Simulation summary

Formula; Space group; Case; Functional; Remark; Result; measured
Fe4CoSn2; No. 166; -; r2SCAN; -; net moment 1.59 μB per atom; -
Nb5W4; I4/mmm; -0.5% biaxial strain in the (001) plane; PBEsol; -; "density of states within about 0.2 eV of the Fermi level 0.747 states/eV per atom; energy relative to the unstrained cell 1.395 meV/atom; mean in-plane stress, positive in tension -2.058 GPa"; -
Tl2Te5; No. 12; -; MACE-MPA-0 (machine-learned potential); -; energy of formation -0.17 eV per atom; -
ordered Sc0.2Al0.8N; No. 71; -3.6% (001) biaxial strain; r2SCAN; -; "longest distance from Al to its first shell of neighbours 2.089 Å; strain normal to the (001) plane 1.405 %"; -
Cu4InSn2Sb; No. 25; -; HSE06; -; energy of formation 0.03 eV per atom; -
Pb2ZnMoO6; I4/m; -; r2SCAN; -; "density 8.781 g/cm³; mean distance to the nearest neighbour 2.078 Å; lattice constant a 5.593 Å; lattice constant c 8.120 Å; mean distance from the Mo site to its 6 nearest neighbours 1.926 Å"; -
Ba2IrHgN; No. 123; -; r²SCAN+SOC; -; density of states within about 0.2 eV of the Fermi level 0.475 states/eV per atom; -
C9H8ClNO3; No. 2; at a pressure of 3 GPa; HSE06+D3; -; "lattice constant a 6.301 Å; lattice constant b 7.058 Å; lattice constant c 10.41 Å; density 1.768 g/cm³; mean distance to the nearest neighbour 1.162 Å; shortest distance from N to its first shell of neighbours 1.269 Å"; C9H8ClNO3 (P-1): a = 6.796, b = 7.386, c = 10.817 Å (single crystal, 120 K, single-crystal X-ray diffraction, on the paper's own axes)
ordered InP0.5Sb0.5; No. 115; at a pressure of 1.5 GPa; LDA; doubtful; density of states within about 0.2 eV of the Fermi level 0.384 states/eV per atom; -
WPt5; No. 123; at a pressure of 20 GPa; r2SCAN; -; volume 14.5 Å³ per atom; -
InBP2; No. 115; -; MACE-MPA-0 (machine-learned potential); without LO-TO splitting; top optical phonon 460 cm⁻¹; -
NiAu2CuSn4; No. 12; -; PBEsol; -; volume 19.7 Å³ per atom; -